DFT results

C₁₆H₁₄IN₃S₂ in P1, #1 by rVV10 (remark: doubtful: the cell isn't fully relaxed) => mean atomic volume 11.2 A^3/atom
HgAsP in C2, #5 by PBEsol => mean atomic volume 21.3 A^3/atom
In₄AlP₄Sb in Imm2, #44, at 4 GPa by PBEsol => mean atomic volume 24.5 A^3/atom
corundum-type indium sesquioxide in R-3c, #167, -1.5% uniaxial strain along [1-100] by r2SCAN => mean atomic volume 12.8 A^3/atom [expt.: unstrained In2O3 (R-3c): volume = 12.61 Å³/atom (diffraction)]
V₃GeN in Cmcm, #63, +1.2% biaxial strain in the (001) plane by PBEsol => mean atomic volume 11.7 A^3/atom
blue gold (AuIn₂), +3% biaxial strain in the (110) plane by TM => mean atomic volume 23.7 A^3/atom [expt.: unstrained AuIn2 (Fm-3m): volume = 22.91 Å³/atom (diffraction)]
MgAu₂SiS₂Se₂ in C2, #5 by r2SCAN => mean atomic volume 23.6 A^3/atom
Cu₇Pb in Fm-3m, #225 by HSE06 => mean atomic volume 13.8 A^3/atom
Ta₄IrAg₃ in Pmmm, #47 by PBEsol => mean atomic volume 16.5 A^3/atom
stannite Cu₂HgGeS₄ in I-42m, #121, -1% uniaxial strain along [100] by r2SCAN+D3(BJ)+SOC => mean atomic volume 19.5 A^3/atom [expt.: unstrained Cu2HgGeS4 (I-42m): volume = 19.84 Å³/atom (diffraction)]
RbCoO₆I in P312, #149 by r2SCAN => mean atomic volume 15.3 A^3/atom
NbCo3NiAg in Cc by r2SCAN (remark: doubtful) => mean atomic volume 12.8 A^3/atom